Calculated properties

At the DFT-PBE level, InGa3Al2As6 (P3m1) (remark: doubtful: the gap is so narrow that the bands may be crossed or inverted) shows a computed bandgap of 0.1 eV.

According to DFT (LDA), Al4B4N4As3P (P-6m2) (+4.5% biaxial strain in the (0001) plane, other dimensions held) has a computed bandgap of 0.0 eV.

According to mBJ, Pb2ZrTiO6 (PZT 50/50) (P4mm) (-3% biaxial strain in the (001) plane, other dimensions held) has a computed direct band gap of 2.890 eV.

According to PBE+U, BaSr4Mn5O15 (R-3m) has a unit-cell parameter a of 5.522 Å and a length of lattice vector c of 33.77 Å.

According to PBE+D3, InGa3Se3S (P3m1) (at 2 GPa) has an electron effective mass m* of 0.11 mₑ.

According to PET-MAD-S 1.6 (machine-learned potential), beta-tin (I41/amd) (+2% biaxial strain in the (001) plane) (remark: without LO-TO splitting) has an ω_max(Γ) of 102 cm⁻¹. In experiments on Sn (β-Sn, I41/amd), the highest zone-centre phonon is 126.6 cm⁻¹ (Γ5 mode, zero-pressure value of fit to pressure data, Raman spectroscopy).

According to PBE+D3(BJ), TiSSe (P3m1) (on the lattice of HfSSe) has a computed bandgap of 0.2 eV.

According to DFT-PBEsol, L12 TiCo3 (Pm-3m) (-3% biaxial strain in the (110) plane, other dimensions held) has an average nearest-neighbor distance ⟨dNN⟩ of 2.430 Å, a d_min(Ti–first shell) of 2.430 Å and a longest center-to-vertex distance in the Ti coordination polyhedron of 2.505 Å.

According to EAM (force field), C15 Au2Pb (-0.8% biaxial strain in the (001) plane) has a cell volume per atom of 21 Å^3/atom. In the lab, unstrained Au2Pb (Fd-3m) shows a volume of 20.75 Å³/atom (diffraction).

At the GLLB-SC level, Li2TaNbO6 (R3) shows an orientationally averaged effective hole mass (harmonic average) of 2.483 mₑ.

According to HSE06@PBE, Ga2Ge2O7 (Fd-3m) has a computed direct band gap of 2.287 eV.

According to revPBE+SOC, an isolated sheet of Sb2Se2Te (+0.75% biaxial strain in its plane) has a computed direct band gap of 0.774 eV.